crystal & space group & system & theory & remark & result & measured \\
\hline
Ba2IP7 & P21/m, monoclinic & Se(P) defect (site 5 of 5), 1/28 substitution & HSE06 hybrid DFT & - & theoretical largest energy gap near the Fermi level 0.919 eV; theoretical gap between the highest occupied and lowest unoccupied levels 0.919 eV; total spin magnetic moment of the cell 1 μB; maximum local spin moment 0.199 μB & - \\
B3N2P & C222, orthorhombic & v(P)^{0} defect, 72-atom host supercell & DFT-LDA & - & theoretical largest energy gap near the Fermi level 1.219 eV; theoretical gap between the highest occupied and lowest unoccupied levels 0.189 eV & - \\
GeO8TiZr2 & P1, triclinic & Ge(Zr)^{0} defect (site 1 of 2), 36-atom host supercell & HISS & - & theoretical largest energy gap near the Fermi level 5.394 eV; theoretical gap between the highest occupied and lowest unoccupied levels 5.394 eV & - \\
AsGa4InP4 & Imm2, orthorhombic & - & HSE06 hybrid DFT & - & theoretical largest energy gap near the Fermi level 1.889 eV; theoretical gap between the highest occupied and lowest unoccupied levels 1.889 eV & - \\
barium tetrafluorobromate (BaBr2F8) & I-4, tetragonal & S(F) defect (site 2 of 4), 1/32 substitution & r2SCAN meta-GGA & - & theoretical largest energy gap near the Fermi level 1.992 eV; theoretical gap between the highest occupied and lowest unoccupied levels 1.470 eV & - \\
Be3S3SeZn & R3m, rhombohedral & Te(Se) defect, 1/4 substitution & HSE06 hybrid DFT & - & theoretical largest energy gap near the Fermi level 1.857 eV; theoretical gap between the highest occupied and lowest unoccupied levels 1.857 eV & - \\
copper zinc silicon selenide (Cu2ZnSiSe4) & Pmn21, orthorhombic & Cd(Zn) defect, 1/4 substitution & DD-RSH-CAM & - & theoretical largest energy gap near the Fermi level 2.108 eV; theoretical gap between the highest occupied and lowest unoccupied levels 2.108 eV & undoped Cu2ZnSiSe4 (wurtz-stannite, Pmn21): band gap = 2.2 eV (300 K, indirect) \\
PSe3Sn & Pc, monoclinic & Te(Se) defect (site 6 of 6), Te doping level: 4.17% & HSE12 & doubtful: the cells may differ in a second way, such as a distortion that only some of them made, so their differences needn't come from the stated change & theoretical largest energy gap near the Fermi level 2.073 eV; theoretical gap between the highest occupied and lowest unoccupied levels 2.073 eV & undoped PSe3Sn (Pc): band gap = 2.0 eV (77 K) \\
magnesium dititanate (MgTi2O5) & C2/c, monoclinic & Sc(Ti) defect, 1/12 substitution & r2SCAN50 & doubtful & theoretical largest energy gap near the Fermi level 5.569 eV & undoped MgTi2O5 (Cmcm): band gap = 3.6 eV (298 K) \\
Al3InP2Sb2 & Cmm2, orthorhombic & - & PBEsol+D3(BJ) & - & theoretical largest energy gap near the Fermi level 0.505 eV; theoretical gap between the highest occupied and lowest unoccupied levels 0.505 eV & - \\
HfS4Se2Zr2 & P-3m1, trigonal & - & rVV10 & - & theoretical largest energy gap near the Fermi level 0.554 eV; theoretical gap between the highest occupied and lowest unoccupied levels 0.554 eV & - \\
Al3As5Ga4P2 & R3m, rhombohedral & In(Ga) defect (site 3 of 4), 1/12 substitution & HSE06 hybrid DFT & - & theoretical largest energy gap near the Fermi level 1.640 eV; theoretical gap between the highest occupied and lowest unoccupied levels 1.640 eV & - \\
GeSSe3Sn & P21/m, monoclinic & - & HSE06+D3(BJ) & - & theoretical largest energy gap near the Fermi level 0.766 eV; theoretical gap between the highest occupied and lowest unoccupied levels 0.766 eV & - \\
orthorhombic magnesium germanium nitride & - & Si(N) defect (site 2 of 2), 1/16 substitution & DD-r2SCANH & - & theoretical largest energy gap near the Fermi level 2.323 eV; theoretical gap between the highest occupied and lowest unoccupied levels 2.323 eV; total spin magnetic moment of the cell 1 μB; maximum local spin moment 0.291 μB & MgGeN2 (Pna21): band gap = 4.28 eV (film, optical transmittance) \\
CaTlTeI & R3m & - & DFT-LDA & - & theoretical largest energy gap near the Fermi level 1.947 eV; theoretical gap between the highest occupied and lowest unoccupied levels 1.947 eV & - \\
strontium hafnate (SrHfO3) & R-3, rhombohedral & v(O)^{0} defect, 30-atom host supercell & HSE06 hybrid DFT & - & theoretical largest energy gap near the Fermi level 3.358 eV; theoretical gap between the highest occupied and lowest unoccupied levels 2.111 eV & undoped SrHfO3 (cubic perovskite, Pm-3m): band gap = 6.1 eV \\